r2SCAN predicts that Fe4CoPd2Ni (space group R3m) has a total magnetic moment per atom of 1.88 Bohr magnetons per atom.
SevenNet-0 (machine-learned potential) predicts that L12 Ni3Mn (space group Pm-3m) has a bulk modulus B_0 of 181 GPa.
PBE gives RhRu (space group P2/m) (biaxially strained by +1.5% in the (010) plane) a first-shell Rh bond distance (max.) of 2.803 Å and a relative change in the (010) interplanar spacing of -0.905 %.
SevenNet-0 (machine-learned potential) gives ordered Mg0.4Zn0.6O (space group Imm2) (biaxially strained by +3% in the (010) plane) a total energy per atom referenced to zero strain of 14.75 meV/atom and an average in-plane stress (σ_xx + σ_yy)/2 (tensile > 0) of 6.335 GPa.
PBE predicts that Zn5MgO6 (space group Cm) (uniaxial [100] strain of -2.4%) has a calculated direct gap E_g,dir of 1.090 eV.
rev-vdW-DF2 gives FeCdO2 (space group P4/mmm) a calculated density of 7.077 g/cm^3, a mean nearest-neighbor separation of 2.070 Å, a length of lattice vector a of 3.860 Å, a c-axis length of 3.154 Å and a mean bond length between the Fe site and its 4 nearest neighbours of 1.930 Å.
r2SCAN+rVV10 predicts that Mn3ZnTe4 (space group P-43m) has a maximum local spin moment of 4.440 Bohr magnetons.
PBEsol gives ZnS (zinc(II) sulfide) (space group P6_3mc) (biaxially strained by +2% in the (0001) plane) a V/N of 19.8 Å³ per atom. Experimentally, unstrained ZnS (16-layer polytype, P63mc) has a volume of 19.78 Å³/atom (diffraction).
PBE predicts that TiMoN2 (space group Cc) has a formation energy of -0.99 eV atom⁻¹.
PBE gives AlInZn4O7 (space group P6_3/mmc) an elastic constant C33 of 247.8 GPa and an elastic constant C44 of 45.65 GPa.
PBE gives 211 MAX phase AlNb2C (biaxially strained by +1% in the (11-20) plane) a D(E) averaged from about 0.2 eV below to about 0.2 eV above E_F of 0.404 states/eV per atom.
PBE predicts that In16Co7Tm2 (space group Cmmm) has a V/N of 20.2 Å³ per atom.
PBE gives ordered CuIn0.5Al0.5O2 (space group P-3m1) a formation energy of -1.48 eV atom⁻¹.
PBEsol predicts that spinel trihafnium tetranitride has a G_Hill of 96.33 GPa, a modulus of elasticity (Hill average) of 254.1 GPa, an elastic constant C12 of 185.7 GPa and an elastic constant C44 of 116.2 GPa.
MACE-MPA-0 (machine-learned potential) predicts that B20 RuGe (space group P2_13) has a V/N of 14.6 Å³ per atom.
PBEsol gives macedonite (lead titanium oxide) (biaxially strained by +1.6% in the (001) plane) a relative change in the (001) interplanar spacing of -3.449 %.
LDA (VWN) predicts that V4C (space group Pm-3m) has a D(E) averaged from about 0.2 eV below to about 0.2 eV above E_F of 1.281 states/eV per atom.
PBE predicts that CuLi2TeS3I (space group Cm) (biaxially strained by -1% in the (010) plane) has a length of lattice vector a of 8.698 Å, a b of 7.659 Å, a calculated density of 3.724 g/cm^3, a mean nearest-neighbor separation of 2.412 Å, a d_min(Li–first shell) of 2.477 Å and a first-shell Li bond distance (max.) of 2.662 Å.
PBEsol predicts that ordered Ta0.5Nb0.5As0.5P0.5 (space group Imm2) (biaxially strained by +1.6% in the (001) plane) has a calculated band-gap energy of 0.00 eV.
PBE predicts that Ag5MnLu2B2 (space group P4/mbm) has a length of lattice vector a of 9.387 Å and a c-axis length of 3.778 Å.
PBEsol gives Sr3HfSnO7 (space group I4mm) (+2.25% biaxial strain in the (001) plane, other dimensions held) a calculated band-gap energy of 2.69 eV.
revPBE predicts that ordered Mg0.5Zn0.5S0.5Se0.5 (space group P3m1) has a calculated direct gap E_g,dir of 2.037 eV.
PET-MAD-S 1.6 (machine-learned potential) predicts that SnSi2O6 (space group C2) (uniaxial [100] strain of +3%) has a lowest zone-center optical phonon frequency (negative if imaginary) of 109.3 1/cm.
PBE predicts that ZrP2 (space group Pnma) (remark: doubtful: it includes the strain energy of another functional's geometry) has a formation energy of -1.00 eV atom⁻¹.
PET-OMAD-S (machine-learned potential) gives W2TiRuO8 (space group Pm) (remark: without LO-TO splitting) a highest-frequency Γ mode without LO–TO splitting of 758 1/cm.
MACE-MPA-0 (machine-learned potential) predicts that ZrMg2SiO6 (space group R3) has an elastic constant C44 of 76.79 GPa, a Poisson's ratio from the Hill-averaged bulk and shear moduli of 0.245, an isotropic aggregate V_P of 7.776 km s⁻¹, an aggregate shear-wave velocity V_S of 4.520 km s⁻¹ and a Debye temperature Θ_D from the average sound velocity of 685.8 K.
SevenNet-0 (machine-learned potential) gives ZnCa3S4 (space group Pm-3m) (remark: without LO-TO splitting) a highest-frequency Γ mode without LO–TO splitting of 265 1/cm.
PBE gives ordered Hg0.5Mg0.5S (space group P3m1) (uniaxial [0001] strain of +1%) (remark: doubtful) a ⟨ε_∞⟩ of 6.592 and a static refractive index n(0) averaged over directions of 2.567.
PBE gives rock-salt CaSe (space group Fm-3m) a calculated density of 3.739 g/cm^3, a mean nearest-neighbor separation of 2.979 Å, a length of lattice vector a of 5.958 Å and a mean bond length between the Ca site and its 6 nearest neighbours of 2.979 Å. In the lab, CaSe (Fm-3m) shows a density of 3.8 g/cm³ (cubic, 298 K) and a = 5.91 Å (host lattice for dilute Eu2+ doping).
PBEsol predicts that ordered Sn0.125Si0.875C (space group R3m) (applied [0001]–[1-100] shear of +2.4%) has a calculated direct gap E_g,dir of 2.157 eV.
PBEsol gives HfCrN2 (space group P-6m2) (remark: doubtful) a D(E) averaged from about 0.2 eV below to about 0.2 eV above E_F of 0.441 states/eV per atom.
PBE+D3(BJ) gives hexagonal Sb2Te (biaxially strained by -1% in the (0001) plane) (remark: doubtful) a D(E) averaged from about 0.2 eV below to about 0.2 eV above E_F of 0.099 states/eV per atom.